At the r2SCAN level, rhombohedral InY3S6 (R3) (remark: without LO-TO splitting) shows a highest zone-center phonon of 328 cm-1. At the AM05 level, rhombohedral BiIn2NaI6 (R3) (remark: without LO-TO splitting) shows a highest zone-center phonon of 132 cm-1. At the MACE-MPA-0+D3(BJ) (machine-learned potential) level, orthorhombic Al3Ga2As3Sb2 (Imm2) (remark: without LO-TO splitting) shows a highest zone-center phonon of 343 cm-1. At the BEEF-vdW level, monoclinic HgAg2SiSSe3 (Cm) (remark: without LO-TO splitting) shows a highest zone-center phonon of 493 cm-1. According to PBEsol, monoclinic ZnMg3SeTe3 (Cm) ((100) biaxial strain, ε = +0.75%) (remark: without LO-TO splitting) has a highest zone-center phonon of 286 cm-1. At the PET-OMAD-S (machine-learned potential) level, Sn2CN4 (Aea2) (remark: without LO-TO splitting) shows a highest zone-center phonon of 2167 cm-1. At the PBEsol level, NiAl3 (C2/m) (+2% uniaxial strain along [100], other dimensions held) (remark: without LO-TO splitting) shows a highest zone-center phonon of 387 cm-1. At the r2SCAN level, CaWO4 (I41/a) (+1.5% shear strain between [001] and [110]) (remark: without LO-TO splitting) shows a highest zone-center phonon of 925 cm-1. When unstrained CaWO4 (scheelite, I41/a) is measured, the highest zone-centre phonon is 912 cm⁻¹ (single crystal, Raman, Ag mode). At the SOGGA level, AlB2-type chromium diboride (P6/mmm) ((11-20) biaxial strain, ε = +2.25%) (remark: without LO-TO splitting) shows a highest zone-center phonon of 951 cm-1. According to HSEsol, cubic MnVNb2 (Fm-3m) (remark: doubtful: a missing or small moment may come from starting with too little spin, or none; without LO-TO splitting) has a highest zone-center phonon of 286 cm-1. According to HSE06, tetragonal Ni2PdCoN (P4/mmm) (remark: without LO-TO splitting) has a highest zone-center phonon of 640 cm-1. At the PBEsol+U level, rhombohedral CsOsF6 (cesium hexafluoroosmate(V)) (R-3m) (remark: without LO-TO splitting) shows a highest zone-center phonon of 672 cm-1. At the r2SCAN level, HP-clinoenstatite magnesium metasilicate (at a pressure of 8 GPa) (remark: without LO-TO splitting) shows a highest zone-center phonon of 1110 cm-1. In experiments on MgSiO3 (R-3) at ambient pressure, the highest zone-centre phonon is 802 cm⁻¹ (powder, 293 K, Raman spectroscopy). According to r2SCAN, tetragonal ZnAu2Cu (I-4m2) (remark: without LO-TO splitting) has a highest zone-center phonon of 160 cm-1. At the HSE12 level, L12 Al3Y (Pm-3m) (remark: without LO-TO splitting) shows a highest zone-center phonon of 303 cm-1. According to SevenNet-l3i5 (machine-learned potential), rhombohedral CaHOF (R3m) ((0001) biaxial strain, ε = -0.8%) (remark: without LO-TO splitting) has a highest zone-center phonon of 3524 cm-1. According to optPBE-vdW, TiTa2W3 (P4/mmm) (remark: without LO-TO splitting) has a highest zone-center phonon of 264 cm-1. According to optB88-vdW, monoclinic SOCl2 (thionyl chloride) (P2_1/m) (at a pressure of 4 GPa) (remark: doubtful: it relaxed to a cell whose proportions differ from the given one's by over 8%; without LO-TO splitting) has a highest zone-center phonon of 1155 cm-1. At the optB88-vdW level, tetragonal ZnLi3 (I4/mmm) (fixed Pd3Zn cell) (remark: without LO-TO splitting) shows a highest zone-center phonon of 439 cm-1. According to PET-MAD-S 1.6 (machine-learned potential), orthorhombic Sc4As3Te (Cmmm) (remark: without LO-TO splitting) has a highest zone-center phonon of 276 cm-1. At the PET-OMat-S (machine-learned potential) level, tetragonal VW2Ta3 (P4/mmm) (remark: without LO-TO splitting) shows a highest zone-center phonon of 223 cm-1. At the MACE-MPA-0+D3(BJ) (machine-learned potential) level, NaAgGa2S2Te2 (C2) (remark: without LO-TO splitting) shows a highest zone-center phonon of 328 cm-1. At the r2SCAN level, tetragonal CaSrO2 (P4/mmm) (at a pressure of 2 GPa) (remark: without LO-TO splitting) shows a highest zone-center phonon of 395 cm-1. At the r2SCAN level, tetragonal TiAg4Te4 (I-42m) ((110) biaxial strain, ε = -1.5%) (remark: without LO-TO splitting) shows a highest zone-center phonon of 254 cm-1.